{"formula": "monoclinic LiY2RuO6", "sg": "No. 12", "xc": "WC", "largest on-site spin moment [μ_B]": 1.873}
{"formula": "tetragonal CSe2 (carbon diselenide)", "sg": "No. 136", "case": "at p = 6 GPa", "xc": "HSEsol", "calculated lowest direct bandgap [eV]": 1.917}
{"formula": "CuNb2O6", "sg": "P42/mnm", "xc": "DFT-PBEsol", "ΔHf [eV atom⁻¹]": -2.18}
{"formula": "cubic NaBaCdSb", "sg": "No. 216", "xc": "DFT-r2SCAN", "ΔHf [eV atom⁻¹]": -0.64}
{"formula": "NaAgI6", "sg": "P-1", "xc": "B1WC", "calculated lowest direct bandgap [eV]": 1.062}
{"formula": "rhombohedral MnCr2SiSe6", "sg": "No. 146", "case": "biaxially strained by -2% in the (0001) plane", "xc": "DFT-HSE06", "V/N [Å³ per atom]": 20.0}
{"formula": "monoclinic LiCdI3", "sg": "No. 12", "xc": "ωB97X", "calculated lowest direct bandgap [eV]": 7.993}
{"formula": "C6H2Cl2O4", "sg": "P21/c", "xc": "HSE06+D3(BJ)", "remark": "doubtful: it includes the strain energy of another functional's geometry", "ΔHf [eV atom⁻¹]": -0.50}
{"formula": "tetragonal ScPt2Cd", "sg": "No. 123", "xc": "DFT-PBEsol", "remark": "without LO-TO splitting", "highest optical phonon frequency at Γ [cm-1]": 232}
{"formula": "tetragonal Ag4Ru5", "sg": "No. 139", "xc": "DFT-r2SCAN", "density of electronic states g(E) within roughly 0.2 eV on either side of the Fermi level [states/eV per atom]": 0.861}
{"formula": "tetragonal LiIn5S4Se4", "sg": "No. 111", "xc": "DFT-HSE06", "calculated lowest direct bandgap [eV]": 2.134}
{"formula": "thortveitite-type Mg2As2O7", "sg": "C2/m", "case": "-1% uniaxial strain along [010]", "xc": "DFT-r2SCAN", "optical absorption threshold at 10 per micron [eV]": 5.472, "reflectance at 589 nm [%]": 7.750, "index of refraction at 589 nm": 1.772, "Im(ñ) at 589 nm": 0.000, "index of refraction at 193 nm": 1.975, "Im(ñ) at 193 nm": 0.417}
{"formula": "defect pyrochlore lead metastannate", "case": "at p = 6 GPa", "xc": "r2SCAN+SOC", "calculated energy band gap [eV]": 0.00, "experimental value": "PbSnO3 (Fd-3m) at ambient pressure: band gap = 2.8 eV (powder, UV-vis diffuse reflectance)"}
{"formula": "In3AlAs2Sb2", "sg": "P3m1", "xc": "DFT-PBEsol", "ΔHf [eV atom⁻¹]": -0.12}
{"formula": "orthorhombic NaAu3ZrTe4", "sg": "No. 44", "xc": "vdW-DF3-opt2", "energy per atom referenced to the P-43m atomic arrangement [meV/atom]": 57.79}
{"formula": "monoclinic C2H4N2O2", "sg": "No. 14", "case": "at p = 3 GPa", "xc": "rVV10", "V/N [Å³ per atom]": 7.9, "experimental value": "C2H4N2O2 (P21/c) at ambient pressure: volume = 9.30 Å³/atom (diffraction)"}
{"formula": "A15 V3Co", "case": "uniaxial strain ε = +2% along [110]", "xc": "DFT-HSE06", "V/N [Å³ per atom]": 12.2}
{"formula": "IrCo", "sg": "Pm-3m", "case": "on the lattice of IrAl", "xc": "DFT-r2SCAN", "density of electronic states g(E) within roughly 0.2 eV on either side of the Fermi level [states/eV per atom]": 0.616, "mean Fermi velocity ⟨vF⟩ [10⁵ m/s]": 5.613, "spin polarization near the Fermi level [%]": -62.23, "Hill-averaged shear modulus GH [GPa]": 93.15, "Young's modulus E in the Hill approximation [GPa]": 246.4, "c11 [GPa]": 286.4}
{"formula": "HfCo5", "sg": "Cmmm", "xc": "DFT-PBEsol", "isotropic aggregate VP [km/s]": 5.501, "transverse elastic wave velocity in the polycrystal [km/s]": 2.930, "θD from the mean sound velocity [K]": 428.9}
{"formula": "AuNCO", "sg": "Cmcm", "case": "at 8 GPa", "xc": "GLLB-SC", "effective mass of electrons [m_0]": 1.09}
{"formula": "NiCuCl6", "sg": "R-3", "xc": "SCAN+rVV10", "density of electronic states g(E) within roughly 0.2 eV on either side of the Fermi level [states/eV per atom]": 0.927}
{"formula": "monoclinic WSnSe4", "sg": "No. 8", "xc": "MACE-MPA-0 (machine-learned potential)", "remark": "doubtful: it includes the strain energy of another functional's geometry", "ΔHf [eV atom⁻¹]": -0.24}
{"formula": "hexagonal PbTe (lead monotelluride)", "sg": "No. 194", "case": "atoms initially in the NiAs-type arrangement", "xc": "PET-MAD-S 1.6 (machine-learned potential)", "Hill-averaged shear modulus GH [GPa]": 19.93, "Young's modulus E in the Hill approximation [GPa]": 51.05, "c11 [GPa]": 53.10, "c12 [GPa]": 27.17, "c13 [GPa]": 30.68, "c33 [GPa]": 70.67, "experimental value": "PbTe (Fm-3m): shear modulus = 21.1 GPa (300 K, from measured sound speeds, ultrasonic pulse-echo), Young's modulus = 58 GPa"}
{"formula": "Ru3Ge", "sg": "P63/mmc", "xc": "DFT-PBEsol", "c33 [GPa]": 467.7, "c44 [GPa]": 9.90, "Voigt-Reuss-Hill Poisson ratio ν_VRH": 0.461, "isotropic aggregate VP [km/s]": 5.191, "transverse elastic wave velocity in the polycrystal [km/s]": 1.400, "θD from the mean sound velocity [K]": 199.4}